Simulation summary

NiRh2Sb3Te3 in P21/c | r2SCAN | magnetization M: 0.00 μ_B/atom
radium scandium oxide (Ra2Sc2O5) in Pbam | r2SCAN | magnetization M: 0.00 μ_B/atom
Ag2TeS3 in Cc | r2SCAN | magnetization M: 0.00 μ_B/atom
alpha-platinic oxide in P-3m1 | rev-vdW-DF2 | magnetization M: 0.00 μ_B/atom
calcium gadolinium platinum antimonide (Ca2Gd3Pt2Sb) in I-42m | r2SCAN | magnetization M: 2.89 μ_B/atom
zirconium indium nitride (Zr4In5N3) in P-3m1 | r2SCAN | magnetization M: 0.00 μ_B/atom
ThCr2Si2-type TlCo2S2 in I4/mmm | r2SCAN | magnetization M: 0.00 μ_B/atom [experimental value: net moment 0.328 μB/atom (from the saturation magnetisation)]
MgInF3 in Pm-3m | r²SCAN+rVV10 | magnetization M: 0.00 μ_B/atom
ThRh in Cmcm | PBE | magnetization M: 0.00 μ_B/atom
cubic Laves phase ZrV2 | r2SCAN (remark: the magnetic order is undecided) | magnetization M: 0.00 μ_B/atom
Pd4Zn intermetallic in I4/m | r2SCAN (remark: the magnetic order is undecided) | magnetization M: 0.08 μ_B/atom
KSi3P3 in Pmn21 | r²SCAN+rVV10 | magnetization M: 0.00 μ_B/atom
PbMgGe2Cl14 in P-31c | vdW-DF-cx | magnetization M: 0.00 μ_B/atom
thorium cobalt germanide (ThCoGe) in Pnma | r2SCAN | magnetization M: 0.32 μ_B/atom
LuHSe in P-6m2 | r²SCAN+rVV10 | magnetization M: 0.00 μ_B/atom
Tl(BF4)F2 in P21/c | r²SCAN+rVV10 | magnetization M: 0.00 μ_B/atom
LiCl in Fm-3m | HSE06+D3 | magnetization M: 0.00 μ_B/atom
ThAl2Si2 in I4/mmm | r2SCAN | magnetization M: 0.00 μ_B/atom
rubidium dimolybdate in C2/c | r2SCAN | magnetization M: 0.00 μ_B/atom
lithium strontium vanadium sulfide (LiSrVS4) in I-4 | r²SCAN+rVV10 | magnetization M: 0.00 μ_B/atom
TiNbSi3Sb in Pmmn | r2SCAN | magnetization M: 0.00 μ_B/atom
YTeSe4 in Cmc21 | optB86b-vdW | magnetization M: 0.00 μ_B/atom
magnesium scandium aluminum oxide (MgScAlO4) in R3m | r2SCAN | magnetization M: 0.00 μ_B/atom
CaThIr in P21/m | r²SCAN+rVV10 | magnetization M: 0.00 μ_B/atom
MgMnAu5Zn3 in P63mc | r2SCAN (remark: the magnetic order is undecided) | magnetization M: 0.43 μ_B/atom
Sr4PtO6 in R-3c | r2SCAN | magnetization M: 0.00 μ_B/atom
rhombohedral lead scandium tantalum oxide | r2SCAN | magnetization M: 0.00 μ_B/atom
AcPd2 intermetallic in I4/mmm | r2SCAN | magnetization M: 0.00 μ_B/atom
AcZnSi in I41md | r2SCAN | magnetization M: 0.13 μ_B/atom
cubic perovskite strontium ferrate(IV) | r²SCAN+U | magnetization M: 0.80 μ_B/atom [experimental value: saturation moment per atom 0.7 μB (in a saturating field, 4 K, pulsed-field magnetization along [111])]
titanium niobium molybdenum boride (TiNbMoB6) in R3m | r2SCAN | magnetization M: 0.00 μ_B/atom
thallium gallium fluoride (TlGaF4) in C2/c | r²SCAN+rVV10 | magnetization M: 0.00 μ_B/atom